Computed values

At the optB86b-vdW, Reuss's bound, as under hydrostatic pressure level, MgBaF4 (Cmc21, No. 36) shows a K0 of 56 GPa. In experiments on MgBaF4 (Cmc21), the bulk modulus is 60.65 GPa (orthorhombic, 293 K, adiabatic, Hill average of measured single-crystal constants, ultrasonic pulse).

According to PBEsol, Reuss's bound at 300 K, on the crystal relaxed again in that, rock-salt RbI (Fm-3m, No. 225) has a K0 of 9 GPa. Experimentally, it has a bulk modulus of 11 GPa (300 K, from single-crystal elastic constants).

At the MS2 level, ZrSiO4 (I41/amd) shows a K0 of 223 GPa. In the lab, it shows a bulk modulus of 224.9 GPa (zircon, single crystal, 300 K, single-crystal X-ray diffraction in diamond-anvil cell).

According to RPBE, Reuss's bound, as under hydrostatic pressure, delta-AlO2H (Pmn21, No. 31) has a K0 of 115 GPa. Measurements on it find a bulk modulus of 162.9 GPa (single crystal, Brillouin scattering).

At the DFT (r2SCAN) level, wurtzite CdS (P63mc, No. 186) shows a K0 of 60 GPa. Experiment gives it a bulk modulus of 60.7 GPa (greenockite, single crystal, 298 K, adiabatic, constant electric field).

According to revPBE+D3, pyrope garnet Al2Mg3Si3O12 has a K0 of 166 GPa. When it is measured, the bulk modulus is 172.8 GPa (295 K, Voigt-Reuss-Hill average of measured elastic constants).

At the revPBE level, CrYO4 (I41/amd, No. 141) shows a K0 of 114 GPa. Experimentally, CrYO4 (I41/amd) has a bulk modulus of 136 GPa (zircon, powder, 300 K, high-pressure XRD).

At the DFT-PBEsol level, alunite (KAl3S2O14H6) shows a K0 of 62 GPa.

According to r2SCAN+D4, filled skutterudite Fe4PrP12 has a K0 of 169 GPa.

According to hybrid DFT (HSE06), rock-salt CaSe (Fm-3m) has a K0 of 50 GPa. As measured, CaSe (Fm-3m) has a bulk modulus of 51 GPa (equation of state).

At the LAK level, cubic perovskite CaRbF3 shows a K0 of 60 GPa. Measurements on it find a bulk modulus of 50 GPa (295 K, high-pressure neutron powder diffraction).

At the PBE, Reuss's bound, as under hydrostatic pressure level, alpha-BiB3O6 (C2, No. 5) (remark: it relaxed far from the starting structure) shows a K0 of 30 GPa. Experiment gives it a bulk modulus of 38 GPa (high-pressure powder XRD).

At the DFT (LDA) level, uvarovite garnet Cr2Ca3Si3O12 shows a K0 of 171 GPa. In experiments on it, the bulk modulus is 162 GPa (300 K, Brillouin scattering).

According to vdW-DF-cx, rock-salt SnTe (Fm-3m, No. 225) has a K0 of 46 GPa. In experiments on SnTe (Fm-3m), the bulk modulus is 37.8 GPa (isotropic average of measured elastic constants).

According to RPBE, B1 CsF has a K0 of 15 GPa. Experimentally, it has a bulk modulus of 25 GPa (295 K, average of room-temperature measurements in Landolt-Börnstein).

At the r2SCAN0, Reuss's bound, as under hydrostatic pressure level, Ca2N (R-3m, No. 166) shows a K0 of 35 GPa. Experimentally, it has a bulk modulus of 48.9 GPa (powder, synchrotron XRD in a diamond anvil cell without pressure medium).

According to r2SCAN+D4, HoMnO3 (P63cm) has a K0 of 176 GPa.

According to vdW-DF3-opt2, Reuss's bound, as under hydrostatic pressure, Y-124 (Cu4YBa2O8) has a K0 of 113 GPa. Experiment gives Cu4YBa2O8 (Cmmm) a bulk modulus of 120 GPa (adiabatic).

At the r2SCANh level, Ca2MgSi2O7 (P-421m) shows a K0 of 99 GPa. As measured, Ca2MgSi2O7 (P-421m) has a bulk modulus of 93.5 GPa (powder, synchrotron X-ray diffraction).

At the revTPSS, Reuss's bound, as under hydrostatic pressure level, α-As2Te3 (C2/m, No. 12) shows a K0 of 21 GPa. Measurements on it find a bulk modulus of 24 GPa (powder, high-pressure X-ray diffraction).

At the r2SCAN, Reuss's bound at 300 K level, B1 TiC shows a K0 of 254 GPa. As measured, TiC (Fm-3m) has a bulk modulus of 242 GPa (cubic, polycrystal, 293 K).

At the r2SCAN+D3 level, A15 V3Ge (Pm-3n) shows a K0 of 204 GPa. In the lab, V3Ge (Pm-3n) shows a bulk modulus of 169.2 GPa (298 K, adiabatic).

At the optB86b-vdW, Reuss's bound, as under hydrostatic pressure level, paraelectric SbSI (Pnma) shows a K0 of 20 GPa.

At the optB88-vdW level, AlScO3 perovskite shows a K0 of 215 GPa. Experiment gives it a bulk modulus of 232 GPa (orthorhombic perovskite, 298 K).